With r2SCAN+U, we obtain for FrCrV2O7 (P2/c) an E_form of -2.37 eV per atom.
Calculations on Li2GaGeS4 (Pmn21) with r²SCAN yield an E_form of -0.92 eV per atom.
With r²SCAN, we obtain for CuMgSrGe2 (I-4m2) an E_form of -0.45 eV per atom.
Calculations on La2PtCuSn4 (Amm2) with r²SCAN yield an E_form of -0.77 eV per atom.
With r2SCAN+U, we obtain for PuCs2Br5Cl (Cm) an E_form of -1.96 eV per atom.
With r2SCAN+rVV10, we obtain for NaSrAuSe2 (P2/c) an E_form of -1.34 eV per atom.
Calculations on PaPr2Cs2Se6 (C2/m) with r2SCAN+rVV10 yield an E_form of -1.92 eV per atom.
Calculations on TiCs2Br4 (I4/mmm) with r2SCAN+U+rVV10 yield an E_form of -1.82 eV per atom.
With r²SCAN, we obtain for Zn4Pd4Ca3 (Immm) an E_form of -0.57 eV per atom.
With r²SCAN, we obtain for In7Au2Ba3 (R-3m) an E_form of -0.56 eV per atom.
Calculations on MgCu2 (Fd-3m) with r²SCAN yield an E_form of -0.13 eV per atom. As measured, it has a formation enthalpy of -33.55 kJ/mol, or -0.1159 eV/atom (calorimetry).
Calculations on PdY2S (Cmcm) with r²SCAN yield an E_form of -1.59 eV per atom.
With r2SCAN+rVV10, we obtain for LaBaS2 (P63/mmc) an E_form of -2.41 eV per atom.
With r2SCAN+rVV10, we obtain for BaZrAs2 (R3m) an E_form of -1.29 eV per atom.
With r2SCAN+rVV10, we obtain for C18H16BrNO4 (P21) an E_form of -0.20 eV per atom.
Calculations on Y5Te8 (C2/m) with r2SCAN+rVV10 yield an E_form of -1.54 eV per atom.